At the HSE06 level, Pb4Cd2Se5Te in P-3m1 ((0001) biaxial strain, ε = -0.75%) (remark: without LO-TO splitting) shows a highest optical phonon frequency at Γ of 158 cm-1.
According to SCAN+rVV10, Sr2SnI6 in C2/m has a hole conductivity effective mass (directional harmonic mean) of 1.050 m0.
At the OFR2 level, RhCu2Al4 in Cmmm shows an atomic volume of 14.1 Å³ per atom.
At the LDA level, KNa2P in Fm-3m (remark: doubtful: it includes the strain energy of another functional's geometry) shows a formation energy of -0.38 eV/atom.
According to LDA, tin(II) bromide in C2/m (uniaxial ε_[100] = +1.5%, ε_⊥ = 0) has a lowest optical phonon frequency at Γ (imaginary shown as negative) of 26.42 cm-1.
According to PET-OMat-S+D3(BJ) (machine-learned potential), β-indium monoselenide (uniaxial [1-100] strain of -1%) has a total energy per atom referenced to zero strain of 0.458 meV atom⁻¹ and a uniaxial stress σ (positive in tension) of -0.503 GPa.
According to WC, Sc2CaSnO6 in R3 has an average electron effective mass of 0.56 m0.
According to r2SCAN+D3(BJ)-ATM, CaAg3Si2 in Cmmm has a density of states within about 0.2 eV of the Fermi energy of 0.289 states/eV per atom.
At the r2SCAN level, La2AsTe in R3m shows a formation energy of -1.84 eV/atom.
At the HSE06 level, Lu2C3N6 in R-3c shows an atomic volume of 15.4 Å³ per atom. As measured, it has a volume of 15.13 Å³/atom (293 K, diffraction).
According to BEEF-vdW, V2Ru5Ir in Amm2 has a density of states within about 0.2 eV of the Fermi energy of 1.395 states/eV per atom.
According to HSE06, RbO3Br in R3m has a calculated direct band gap of 5.402 eV.